Formula  Symmetry  Case  Functional  Remark  Result  experiment
rhombohedral LaFeO3  R-3c  -  vdW-DF-C09  doubtful: it includes the strain energy of another functional's geometry  formation energy per atom -2.66 eV atom⁻¹  LaFeO3 (Pnma): formation enthalpy -1374 kJ/mol (298 K)
ordered Zr0.25Hf0.75N  No. 139  fixed ZrTi3N4 cell  r²SCAN  -  300 K lattice-scattering resistivity in the basal plane 8.612 μΩ-cm; phonon-limited resistivity along the c axis at 300 K 9.372 μΩ-cm; λ_e-ph 0.679; electron mean free path λ (300 K) 7.498 nm  -
niobium osmium phosphide (NbOsP)  No. 216  -  PET-OMat-S (machine-learned potential)  without LO-TO splitting  highest Γ-point phonon frequency 246 1/cm  -
WRe2S2Se4  Cm  -  MS0  doubtful: it includes the strain energy of another functional's geometry  formation energy per atom -0.30 eV atom⁻¹  -
Cu2ZnPbS2Se2  No. 42  -  PET-OMat-S (machine-learned potential)  -  K_0 58 GPa  -
chalcopyrite copper aluminum telluride  -  at a pressure of 1.5 GPa  PET-OMAD-S (machine-learned potential)  -  V/N 26.3 Å³ per atom  -
Sc-Cu-Al compound ScCuAl2  No. 123  -  OFR2  -  V/N 15.9 Å³ per atom  -
Ti-Nb-Mo-Zn compound TiNbMoZn  No. 99  uniaxial strain ε = -3% along [001]  LDA  -  V/N 15.0 Å³ per atom  -
Al3BN4  No. 215  (110) in-plane biaxial strain of +1%  GGA-PBEsol  -  V/N 9.4 Å³ per atom  -
CsAsS2  No. 166  -  LDA  -  V/N 24.3 Å³ per atom  -
Au3VSSe3  No. 160  fixed Ag3VSSe3 cell  GGA-PBEsol  without LO-TO splitting  highest Γ-point phonon frequency 367 1/cm  -
TiPb2S3Se3  No. 156  -  vdW-DF3-opt1  -  V/N 23.2 Å³ per atom  -
La-Zn-Ga compound LaZnGa2  No. 166  -  PET-OMAD-S (machine-learned potential)  -  lowest ω_opt(Γ) (< 0 if imaginary) 67.85 1/cm  -
Zn7S2Se2Te3  No. 160  -  PET-OMat-S+D3(BJ) (machine-learned potential)  without LO-TO splitting  highest Γ-point phonon frequency 313 1/cm  -
W4GaC2As  No. 187  -  optB88-vdW  -  N(E) within ~0.2 eV of E_F 0.565 states/eV per atom  -
praseodymium nickel carbide (PrNiC2)  No. 38  -  GGA-PBEsol  -  formation energy per atom -0.30 eV atom⁻¹  -